Computed values

DFT-r2SCAN predicts that I(Te) in PbCd3Se3Te (Pmm2) (1 out of 4) has an a-axis lattice constant of 4.526 Å, a lattice parameter b of 9.178 Å, a c of 6.469 Å, an average nearest-neighbor distance at the 4-coordinate dopant site of 3.098 Å and a lattice volume change on a per-atom basis of 1.804 %.
SOGGA predicts that a (010)-oriented FeTa2O6 surface (C2/m) (d_slab = 7.5 Å) (remark: doubtful: it includes the strain energy of another functional's geometry) has a γ_surf of 0.89 J m⁻².
MACE-MPA-0 (machine-learned potential) predicts that CaRhSi (P4/nmm) has an elastic stiffness constant C44 of 38.50 GPa, a ν (Hill average) of 0.272, a longitudinal sound velocity vl (polycrystalline) of 5.258 km/s, an aggregate shear-wave velocity VS of 2.943 km/s and a Debye temperature from elastic wave velocities of 359.7 K.
BEEF-vdW predicts that a (001)-oriented ScSbTe surface (Pnma) (d_slab = 14.5 Å) has a calculated band-gap energy of 0.32 eV.
HSE03 predicts that Li5Y3 (Amm2) (remark: doubtful) has a N(E) within ~0.4 eV of EF of 0.919 states/eV per atom, a GH of 12.49 GPa, a VRH-averaged elastic modulus E of 31.98 GPa, a highest phonon frequency at q = 0 for the cell used in the calculation of 342.0 cm^-1, a ν (Hill average) of 0.281 and a longitudinal sound velocity vl (polycrystalline) of 4.086 km/s.
DFT-r2SCAN predicts that a (110)-oriented Y2CoZn surface (P4/mmm) (d_slab = 9.6 Å) has a magnetization M of 0.14 μB/atom.
DFT-r2SCAN predicts that C(N) (site 1 of 2) in HfNb4MoN6 (R3) (with 8.33% carbon) has an a-axis lattice constant of 5.167 Å, a c of 16.69 Å, an average nearest-neighbor distance at the 6-coordinate dopant site of 2.202 Å and a lattice volume change on a per-atom basis of 0.322 %.
r²SCAN+SOC gives C(i) (q = 0) in SnGe14C (P3m1) (48-atom supercell, elemental reference states) (remark: doubtful: it includes the strain energy of another functional's geometry) a defect formation enthalpy ΔHf of -0.10 eV.
MACE-MPA-0 (machine-learned potential) gives NbVSb4 (Cm) a formation energy from the elements of -0.16 eV/atom.
rVV10 predicts that a neutral W interstitial in V2WMoS8 (P-6m2) (36-atom cell, from the pure elements) has a defect formation enthalpy ΔHf of 1.56 eV.
DFT-HSE06 predicts that W(Sn) in L12 Ni3Sn (1 out of 8) has a N(E) within ~0.4 eV of EF of 0.287 states/eV per atom.
HISS gives a (100)-oriented FeIrPt6 surface (I4/mmm) (d_slab = 3.9 Å) a N(E) within ~0.2 eV of EF of 0.531 states/eV per atom and an electron spin polarization in an energy window around EF of -11.82 %.
DFT-PBEsol gives Fe2Mn (P-3m1) an elastic stiffness constant C44 of 90.64 GPa, a largest single-site spin moment (m_max) of 2.023 μB, a ν (Hill average) of 0.305, a longitudinal sound velocity vl (polycrystalline) of 6.729 km/s, an aggregate shear-wave velocity VS of 3.565 km/s and a Debye temperature from elastic wave velocities of 538.4 K.
r²SCAN+D3(BJ) gives a neutral As vacancy in Cs2AsTe3 (P21/c) (24-atom cell) a net μ_spin per cell of 1 μB and a largest single-site spin moment (m_max) of 0.185 μB.
DFT-HSE06 predicts that Ga5AlN5As (P3) has a calculated widest band gap in the vicinity of the Fermi level of 2.405 eV, a calculated occupied-unoccupied gap of 2.405 eV, a GH of 95.98 GPa, a VRH-averaged elastic modulus E of 241.3 GPa, an elastic stiffness constant C11 of 301.1 GPa and an elastic stiffness constant C12 of 107.1 GPa.
DFT-PBEsol gives Bi(Ge) in Ni2Ge (P63/mmc) (1 out of 12) a N(E) within ~0.4 eV of EF of 0.590 states/eV per atom.
DFT-PBEsol gives LaGa (Cmcm) a B0 of 61 GPa.
DFT-PBEsol predicts that a (001)-oriented film of BaCuSe2 (thickness: approx. 9 Å, indexing: ordered cell, substitution: S for outermost Se) has an average nearest-neighbor distance of 2.557 Å, a vertical distance between the top and bottom atoms of 6.572 Å and a distance from a substituted site to the nearest host atom in the film of 2.221 Å.
GAM gives In2TeMoO8 (Cmmm) (remark: doubtful: it includes the strain energy of another functional's geometry) a formation energy from the elements of -1.26 eV/atom.
DFT-HSE06 gives a (001)-oriented Ti2V2C3 surface (C2/m) (d_slab = 14.8 Å) a calculated band-gap energy of 0.00 eV.
rev-vdW-DF2 gives Ag(i) (q = 0) in SrAg6Zn6 (C2/m) (26-atom supercell, elemental reference states) (remark: doubtful: it includes the strain energy of another functional's geometry) a defect formation enthalpy ΔHf of 2.01 eV.
DFT-r2SCAN gives EuAl2Ge2 (P-3m1) a magnetization M of 1.38 μB/atom. In the lab, it shows a saturation moment per atom of 1.4 μB (trigonal CaAl2Si2-type, single crystal, 2 K, isothermal magnetization).
vdW-DF-C09 gives the (11-20) surface of In2CoNiSb2 (R3m) (6.5 Å film) a calculated band-gap energy of 0.00 eV.
HISS gives ScHfZr6 (Amm2) a N(E) within ~0.4 eV of EF of 0.529 states/eV per atom.